At the MACE-MPA-0 (machine-learned potential) level, UGeO<sub>4</sub> [I4<sub>1</sub>/amd] shows a formation energy of -2.6 eV/atom.

At the PBEsol level, molybdenum trichloride (MoCl<sub>3</sub>) [Pm-3m] (at a pressure of 1 GPa) (remark: doubtful: two programs disagree under PBEsol) shows a reflectance (589 nm) of 40.66 %, a n(589 nm) of 0.297 and an extinction coefficient k at 589 nm of 0.566.

According to PET-OMat-S (machine-learned potential), Ta<sub>8</sub>Cr [I4/mmm] has a minimum optical phonon frequency ω<sub>min</sub> at the Γ point (imaginary modes negative) of 69.63 1/cm.

At the HSE06+D3(BJ) level, C18H10Cl2O2S2 [P-1] (remark: doubtful: it includes the strain energy of another functional's geometry) shows a formation energy of -0.1 eV/atom.

At the HSE06 level, CuNbO<sub>3</sub> [C2/m] ([100] axis strained uniaxially by +1.5%) shows a lattice parameter a of 9.686 Å, a b-axis lattice constant of 8.493 Å, a c of 6.870 Å, a crystal density of 4.808 g/cm3, a mean nearest-neighbour (NN) spacing of 1.842 Å and a shortest O–neighbor distance in the first coordination shell of 1.773 Å. As measured, CuNbO3 (C2/m) has a = 9.499, b = 8.439, c = 6.768 Å (powder X-ray diffraction, on the paper's own axes).

At the PET-MAD-S 1.6+D3(BJ) (machine-learned potential) level, MgBi<sub>2</sub>Te<sub>4</sub> [R-3m] shows an elastic stiffness c44 of 21.05 GPa and a Poisson's ratio (Hill) of 0.249.

According to PET-OMat-S (machine-learned potential), BiTiF<sub>6</sub> [R-3] ([0001] axis strained uniaxially by -0.75%) (remark: doubtful: it relaxed to a cell whose proportions differ from the given one's by over 8%) has an average volume per atom of 18 Å^3/atom.

According to PBEsol, Na<sub>2</sub>HgSnS<sub>2</sub>Te<sub>2</sub> [Fmm2] ([001] axis strained uniaxially by +0.5%) has an electronic DOS in a window of about ±0.2 eV centered on the Fermi energy of 0.096 states/eV per atom, an E(ε) − E(0) of 0.045 meV per atom and an axial stress under uniaxial loading (tensile positive) of 0.115 GPa.

At the PBEsol+SOC level, KMnCl3 [Pm-3m] shows a maximum spin magnetic moment on a single atom of 4.331 μB and a maximum magnitude of the site-projected orbital moment of 0.004 μB. Experiment gives KMnCl3 (orthorhombic, Pnma) an ordered moment of 3.78 μB (for Mn, 1.4 K).

According to LDA, Pb3Sn2CdS6 [C2/m] (remark: doubtful: it includes the strain energy of another functional's geometry) has a formation energy of -0.6 eV/atom.

According to r²SCAN, CeY<sub>3</sub>Rh<sub>4</sub>P<sub>4</sub> [C2] (+1% (001) biaxial strain) has a first-shell Rh bond distance (max.) of 2.375 Å and a strain perpendicular to the (001) plane of -1.082 %.

According to r2SCAN+rVV10, TiVS<sub>2</sub>Se<sub>2</sub> [P-3m1] has an elastic stiffness c13 of 12.18 GPa, an elastic stiffness c33 of 41.81 GPa, an elastic stiffness c44 of 14.98 GPa, a maximum spin magnetic moment on a single atom of 1.258 μB, a local orbital moment on the most magnetic species of -0.023 μB and a Poisson's ratio (Hill) of 0.233.

At the r²SCAN level, Pd<sub>2</sub>AuMg [P4<sub>2</sub>/mmc] (+1.5% [110] uniaxial strain, lateral dimensions fixed) shows an electronic DOS in a window of about ±0.4 eV centered on the Fermi energy of 0.277 states/eV per atom, an E(ε) − E(0) of 2.401 meV per atom and an axial stress under uniaxial loading (tensile positive) of 3.235 GPa.

According to HSEsol, Zr2RuGe2 [P4/mbm] (+1% uniaxial strain along [110]) has an electronic DOS in a window of about ±0.2 eV centered on the Fermi energy of 0.234 states/eV per atom, an E(ε) − E(0) of 1.535 meV per atom and an axial stress under uniaxial loading (tensile positive) of 2.911 GPa.

At the BLYP level, B<sub>5</sub>PBi<sub>2</sub>Sb<sub>2</sub> [Imm2] shows an average volume per atom of 19 Å^3/atom.

At the r²SCAN level, yttrium iodide (YI<sub>3</sub>) [P6<sub>3</sub>/m] (remark: without LO-TO splitting) shows a maximum zone-center phonon frequency (no LO-TO splitting) of 180 1/cm.

At the PBEsol level, Ga2TeSe2 [P1] (+1.2% biaxial strain in the (001) plane) shows an electron band mass of 0.13 mₑ.

At the r²SCAN level, Tl<sub>2</sub>CdPbS<sub>4</sub> [P4<sub>2</sub>/mcm] shows a formation energy of -0.3 eV/atom.

According to PBEsol, La<sub>4</sub>PdAg<sub>3</sub> [Pmm2] has a minimum optical phonon frequency ω<sub>min</sub> at the Γ point (imaginary modes negative) of 20.06 1/cm.

According to PBEsol, V<sub>2</sub>CoNi<sub>2</sub>Si<sub>4</sub> [P3m1] has a formation energy of -0.3 eV/atom.

At the GFN1-xTB (tight binding) level, Ti4CN3 [Cmmm] shows an average volume per atom of 9 Å^3/atom.

According to revTPSS, Cu<sub>2</sub>ZnSi<sub>2</sub> [C2/m] has an electronic DOS in a window of about ±0.2 eV centered on the Fermi energy of 0.289 states/eV per atom.

At the LDA level, LiBiS [P2<sub>1</sub>/m] shows a formation energy of -0.8 eV/atom.

At the r²SCAN level, W<sub>2</sub>MoCo<sub>2</sub>Ni<sub>7</sub> [C2/m] (ε<sub>biax</sub> = -4.5% in the (010) plane, all other strains zero) shows an electronic DOS in a window of about ±0.4 eV centered on the Fermi energy of 0.885 states/eV per atom, an E(ε) − E(0) of 99.60 meV per atom and a direction-averaged in-plane stress σ<sub>ip</sub> (positive for tension) of -34.24 GPa.

According to LDA, La3Al4Ge2 [C2/m] has a formation energy of -0.7 eV/atom.

At the r2SCAN0 level, LiAg<sub>2</sub>TaSe<sub>4</sub> [I-4] shows an average volume per atom of 26 Å^3/atom.

According to HSE06, Mg<sub>4</sub>ZnSeTe<sub>4</sub> [Cm] (+1.5% (001) biaxial strain) has a first-shell Zn bond distance (max.) of 2.705 Å and a strain perpendicular to the (001) plane of -1.628 %.

According to LDA, BaPb<sub>2</sub>Te<sub>2</sub>Se [Immm] (remark: doubtful) has a harmonic average of the effective mass of holes over crystal directions of 0.231 mₑ.

According to HSE06, α-NiMoO4 [C2/m] (+2.4% biaxial strain in the (001) plane) has a harmonic average of the effective mass of holes over crystal directions of 1.311 mₑ, a maximum spin magnetic moment on a single atom of 1.753 μB, an E(ε) − E(0) of 7.896 meV per atom and a direction-averaged in-plane stress σ<sub>ip</sub> (positive for tension) of 4.025 GPa. In experiments on unstrained NiMoO4 (C2/m), the ordered moment is 1.62 μB (for Ni, 1.5 K, neutron powder diffraction).

At the r²SCAN level, Nb<sub>2</sub>Co<sub>2</sub>GaP [I-42d] shows an average volume per atom of 15 Å^3/atom.

At the PBEsol level, C<sub>6</sub>H<sub>28</sub>N<sub>6</sub>S<sub>6</sub>Pb<sub>2</sub> [P-1] shows a formation energy of -0.3 eV/atom.

According to r2SCAN+rVV10+SOC, Ni<sub>3</sub>Ga [I4/mmm] ([110] axis strained uniaxially by -0.75%) (remark: doubtful: the average over energy may be far from the value at the Fermi level itself, and can even change the other way) has an electronic DOS in a window of about ±0.2 eV centered on the Fermi energy of 1.314 states/eV per atom.